Computed values

* Sn2Ta (space group No. 70): r2SCAN meta-GGA mean atomic volume 22 Å^3/atom [measured: volume = 22.04 Å³/atom (diffraction)]
* W7Sr24TeO48 (space group No. 2): r2SCANh mean atomic volume 14 Å^3/atom
* InZnAgSe3 (space group No. 20): r2SCAN+rVV10 mean atomic volume 26 Å^3/atom
* Cd2Ge2As3N (space group No. 5): r2SCAN+rVV10 mean atomic volume 21 Å^3/atom
* Pt3Y4Si (space group No. 6): r2SCAN meta-GGA mean atomic volume 22 Å^3/atom
* CeAgAs2 (space group P4/nmm): r2SCAN meta-GGA mean atomic volume 21 Å^3/atom [measured: volume = 21.88 Å³/atom (diffraction)]
* KGeO(AsO4) (space group Cmce): r2SCAN meta-GGA mean atomic volume 12 Å^3/atom
* OsNiSb6 (space group No. 12): r2SCAN+rVV10 mean atomic volume 24 Å^3/atom
* C3As4 (space group P-43m), no spin: r2SCAN meta-GGA mean atomic volume 14 Å^3/atom
* In4Co2Sc3 (space group No. 174): r2SCAN meta-GGA mean atomic volume 19 Å^3/atom
* Nb8Ti7YC16 (space group No. 2): DFT (PBEsol) mean atomic volume 11 Å^3/atom
* NiBi2O6 (space group No. 150): r2SCAN+rVV10 mean atomic volume 13 Å^3/atom
* Zn9Cu2Th (space group No. 141): r2SCAN meta-GGA mean atomic volume 15 Å^3/atom
* W2CaO6 (space group No. 62): HSE06 hybrid DFT mean atomic volume 13 Å^3/atom
* HfNb4Sb4 (space group I4/m): DFT (PBEsol) mean atomic volume 21 Å^3/atom
* Mg23Ba6 (space group No. 225): r2SCAN meta-GGA mean atomic volume 30 Å^3/atom